Computed values

According to PET-OMat-S (machine-learned potential), Ag2PbS2Te (space group Imm2) has an arithmetic mean of the Voigt and Reuss shear moduli of 10.62 GPa, an E<sub>VRH</sub> of 29.35 GPa, a ν<sub>H</sub> of 0.382, a longitudinal wave velocity of the polycrystalline aggregate of 3.067 km/s, an isotropic aggregate V<sub>S</sub> of 1.341 km/s and a θ<sub>D</sub> from the mean sound velocity of 147.1 K.
According to LAK, AgCuZnTiSe<sub>4</sub> (space group I-4, No. 82) has a calculated VBM–CBM gap of 0.92 eV.
According to HSE06 hybrid DFT, Sc<sub>2</sub>PN (space group P4/mmm, No. 123) (at 4.5 GPa) has a calculated VBM–CBM gap of 0.00 eV.
According to DFT-LDA, SrHfO3 (space group R-3) has a formation energy per atom of -3.73 eV/atom. In the lab, SrHfO3 (Pnma) shows a formation enthalpy of -1784 kJ/mol (298 K, Kubaschewski's thermochemical tables).
According to DFT-LDA, KCoTe<sub>2</sub> (space group R3m, No. 160) has an arithmetic mean of the Voigt and Reuss shear moduli of 28.86 GPa, an E<sub>VRH</sub> of 72.50 GPa, a c<sub>11</sub> of 108.4 GPa, a c<sub>12</sub> of 35.13 GPa, a c<sub>13</sub> of 25.74 GPa and a c<sub>33</sub> of 69.08 GPa.
At the rev-vdW-DF2 level, SnInBiSe (space group P3m1, No. 156) shows a bulk modulus K of 29 GPa.
At the DFT-LDA level, ordered In<sub>0.75</sub>Al<sub>0.25</sub>Bi (space group Pm, No. 6) shows a DOS near E<sub>F</sub> (about ±0.2 eV) of 0.057 states/eV per atom.
At the r2SCAN meta-GGA level, HfNbMo<sub>2</sub>C<sub>4</sub> (space group Cmmm, No. 65) shows a DOS near E<sub>F</sub> (about ±0.2 eV) of 0.396 states/eV per atom.
At the optB88-vdW level, TiNi<sub>2</sub>Pb (space group Fm-3m, No. 225) shows an average volume per atom of 15.0 Å³ per atom.
At the DFT-LDA level, ZrSe<sub>5</sub> (space group Cmcm, No. 63) shows a formation energy per atom of -0.73 eV/atom.
According to r2SCAN+D3(BJ)-ATM, InGaB2N4 (space group Amm2) (+3.6% uniaxial strain along [010]) has a strain energy per atom of 10.58 meV per atom and a stress along the uniaxial loading direction (positive for tension) of 9.551 GPa.
At the SevenNet-0 (machine-learned potential) level, Al<sub>4</sub>AsSe<sub>3</sub> (space group I4/mmm, No. 139) shows an average volume per atom of 18.6 Å³ per atom.
At the PBEsol+DMFT level, TaCo3S4 (space group P-43m) (remark: not the ground state) shows a long-time d-shell moment in the paramagnet (maximum over sites) of 1.443 Bohr magnetons and a max. d-shell μ<sub>inst</sub> of 1.828 Bohr magnetons.
According to HISS, Ca<sub>3</sub>Ag<sub>2</sub> (space group Immm, No. 71) has a calculated VBM–CBM gap of 0.00 eV.
At the HISS level, ZrRhCoAl (space group F-43m, No. 216) (remark: not the ground state) shows a net magnetic moment μ of 0.25 μB per atom.
According to HSE03, SrCu<sub>2</sub>O<sub>2</sub> (space group I4<sub>1</sub>/amd, No. 141) (-1% uniaxial strain along [001]) has a calculated VBM–CBM gap of 3.03 eV. Measurements on unstrained SrCu2O2 (I41/amd) find a band gap of 3.3 eV.